Formula  Symmetry  Case  Theory  Remark  Volume [Å³ per atom]  measured
Ta5Cu  P4/mmm  -  BEEF-vdW  -  17  -
Ti4AgAl5  P4/mmm  -  MACE-MPA-0 (machine-learned potential)  -  16  -
Ta4SeS11  Pm  (010) in-plane biaxial strain of -1%  rev-vdW-DF2  -  19  -
Li2CdGeSe2Te2  Aem2  -  DFT-r2SCAN  -  28  -
chalcopyrite CdSnAs2  I-42d  (110) in-plane biaxial strain of -1.5%  DFT-r2SCAN  -  28  -
CdGeO2  Cm  -  r²SCAN+rVV10  doubtful: the cells may differ in a second way, such as a distortion that only some of them made, so their differences needn't come from the stated change  14  -
K3NaAu2As2  Pm  -  PET-OMAD-S (machine-learned potential)  -  27  -
Ag2InGaSe4  P-3m1  -  DFT-r2SCAN  -  26  -
HfNb2MoC4  C2/m  +1.5% uniaxial strain parallel to [001]  DFT-r2SCAN  -  11  -
K4Cd4As2BiSb  I4mm  (110) in-plane biaxial strain of -2.4%  DFT-PBEsol  -  28  -
PtTaF6  C2/m  -  rev-vdW-DF2  -  15  -
Au2Ga2S3Te  C2  -  DFT-r2SCAN  -  24  -
ferberite (FeWO4)  -  -  DFT-PBEsol  -  11  volume = 11.66 Å³/atom (diffraction)
In4NPSb2  R3m  -  DFT-r2SCAN  -  27  -
FePdCu2  I-4m2  ↑↑ spin arrangement  DFT (LDA)  -  12  -
CdGeTeO6  P312  -  DFT-r2SCAN  -  12  -